Calculated properties

With r²SCAN, we obtain for VMnAs in Amm2 a highest magnetic moment on any atom of 3.22 μB, a net magnetization of 0.06 T and an absolute DOS spin polarization at EF of 9 %. With r²SCAN+U, we obtain for Cs2TiVF6 in C2/m (remark: the magnetic order is undecided) a highest magnetic moment on any atom of 2.20 μB, a net magnetization of 0.06 T and an energy advantage of parallel spin alignment over the best alternative arrangement of -126 meV per magnetic atom. With r²SCAN+U, we obtain for NiNbO4 in P2/c a highest magnetic moment on any atom of 1.07 μB, a net magnetization of 0.19 T and an energy advantage of parallel spin alignment over the best alternative arrangement of 3 meV per magnetic atom. With r²SCAN+U+rVV10, we obtain for VCl3 in P6_3/mcm a highest magnetic moment on any atom of 1.69 μB, a net magnetization of 0.00 T and an energy advantage of parallel spin alignment over the best alternative arrangement of -40 meV per magnetic atom. Calculations on ZrTi4CoSb2 in I4/mcm with r²SCAN yield a highest magnetic moment on any atom of 0.98 μB, a net magnetization of 0.24 T, an absolute DOS spin polarization at EF of 21 % and an energy advantage of parallel spin alignment over the best alternative arrangement of 26.6 meV per magnetic atom. Calculations on Fe3Ir3Ga2 in R-3m with r²SCAN (remark: the magnetic order is undecided) yield a highest magnetic moment on any atom of 3.19 μB, a net magnetization of 1.05 T, an absolute DOS spin polarization at EF of 24 % and an energy advantage of parallel spin alignment over the best alternative arrangement of 0.0 meV per magnetic atom. Calculations on Sc3BeC in Pm-3m with r²SCAN yield a highest magnetic moment on any atom of 0.23 μB, a net magnetization of 0.12 T, an absolute DOS spin polarization at EF of 58 % and an energy advantage of parallel spin alignment over the best alternative arrangement of 47 meV per magnetic atom. In experiments on Co (P63/mmc), the ordered moment is 1.71 μB (powder, for Co). In experiments on Co (hcp, P63/mmc), the saturation magnetisation is 1.787 T. With r²SCAN, we obtain for Co in P-3m1 a highest magnetic moment on any atom of 1.95 μB, a net magnetization of 1.97 T, an absolute DOS spin polarization at EF of 67 % and an energy advantage of parallel spin alignment over the best alternative arrangement of 59 meV per magnetic atom. With r²SCAN, we obtain for Fe6IrGe in R-3m a highest magnetic moment on any atom of 2.96 μB, a net magnetization of 1.96 T, an absolute DOS spin polarization at EF of 17 % and an energy advantage of parallel spin alignment over the best alternative arrangement of 189 meV per magnetic atom. Calculations on VWCl6 in R-3 with r²SCAN+U yield a highest magnetic moment on any atom of 2.46 μB, a net magnetization of 0.32 T and an energy advantage of parallel spin alignment over the best alternative arrangement of 10 meV per magnetic atom. With r²SCAN, we obtain for PaAuZn in P6_3/mmc (remark: the magnetic order is undecided) a highest magnetic moment on any atom of 0.98 μB, a net magnetization of 0.25 T, an absolute DOS spin polarization at EF of 39 % and an energy advantage of parallel spin alignment over the best alternative arrangement of 1 meV per magnetic atom. In the lab, FeF3 (R-3c) shows a saturation magnetisation of 0.004 T (300 K). In the lab, FeF3 (pyrochlore, Fd-3m) shows an ordered moment of 3.32 μB (for Fe, neutron diffraction). Calculations on FeF3 in I4/mcm with r²SCAN+U yield a highest magnetic moment on any atom of 4.08 μB, a net magnetization of 0.00 T and an energy advantage of parallel spin alignment over the best alternative arrangement of -161.9 meV per magnetic atom. Calculations on Ni2TiO4 in Cmmm with r²SCAN+U yield a highest magnetic moment on any atom of 1.67 μB, a net magnetization of 0.00 T and an energy advantage of parallel spin alignment over the best alternative arrangement of -92 meV per magnetic atom. In experiments on FeTiO3 (ilmenite, R-3), the ordered moment is 4 μB (for Fe). With r²SCAN+U, we obtain for FeTiO3 in Pnc2 a highest magnetic moment on any atom of 3.39 μB, a net magnetization of 0.00 T and an energy advantage of parallel spin alignment over the best alternative arrangement of -24 meV per magnetic atom. With r²SCAN, we obtain for SrMnN2 in P2_1 a highest magnetic moment on any atom of 2.88 μB, a net magnetization of 0.00 T, an absolute DOS spin polarization at EF of 0.0 % and an energy advantage of parallel spin alignment over the best alternative arrangement of -28 meV per magnetic atom. With r²SCAN, we obtain for CsMnFeS3 in C222_1 a highest magnetic moment on any atom of 3.59 μB and a net magnetization of 0.00 T. Experimentally, Fe3Se4 (C2/m) has an ordered moment of 2.89 μB (for Fe, on one of the two iron sites, at 4.2 K, by neutron diffraction). Experimentally, Fe3Se4 (monoclinic, NiAs type with ordered vacancies, C2/m) has a saturation magnetisation of 0.101 T (single crystal, 90 K, torque). Calculations on Fe3Se4 in Pmm2 with r²SCAN yield a highest magnetic moment on any atom of 3.27 μB, a net magnetization of 0.00 T and an energy advantage of parallel spin alignment over the best alternative arrangement of -372 meV per magnetic atom. Experimentally, Ba2NiOsO6 (Fm-3m) has an ordered moment of 2.13 μB (for Ni, 5 K, neutron powder diffraction in 45 kOe). Experimentally, Ba2NiOsO6 (P-3m1) has a saturation moment per atom of 0.071 μB (powder, 5 K, SQUID isothermal magnetization). With r²SCAN+U, we obtain for Ba2NiOsO6 in Fm-3m a highest magnetic moment on any atom of 1.75 μB, a net magnetization of 0.36 T and an absolute DOS spin polarization at EF of 100 %. With r²SCAN, we obtain for Fe3Co4Cu in Im-3m a highest magnetic moment on any atom of 3.04 μB, a net magnetization of 2.06 T, an absolute DOS spin polarization at EF of 31 % and an energy advantage of parallel spin alignment over the best alternative arrangement of 223 meV per magnetic atom. With r²SCAN+U, we obtain for AgMnF4 in P-1 a highest magnetic moment on any atom of 3.31 μB, a net magnetization of 0.00 T and an energy advantage of parallel spin alignment over the best alternative arrangement of -1 meV per magnetic atom. Calculations on Eu2GaTaO6 in P2_1/c with GGA-PBE yield a highest magnetic moment on any atom of 6.62 μB, a net magnetization of 0.00 T and an energy advantage of parallel spin alignment over the best alternative arrangement of 0.0 meV per magnetic atom. Calculations on Cs2KCrCl6 in Fm-3m with r²SCAN+U (remark: the magnetic order is undecided) yield a highest magnetic moment on any atom of 2.74 μB, a net magnetization of 0.00 T and an energy advantage of parallel spin alignment over the best alternative arrangement of 0.0 meV per magnetic atom. Calculations on K8Cu3O8 in P-1 with r²SCAN yield a highest magnetic moment on any atom of 0.55 μB, a net magnetization of 0.04 T and an energy advantage of parallel spin alignment over the best alternative arrangement of 0.0 meV per magnetic atom. Calculations on CeMg8Ni in Immm with r²SCAN yield a highest magnetic moment on any atom of 0.85 μB, a net magnetization of 0.05 T, an absolute DOS spin polarization at EF of 29 % and an energy advantage of parallel spin alignment over the best alternative arrangement of 4 meV per magnetic atom.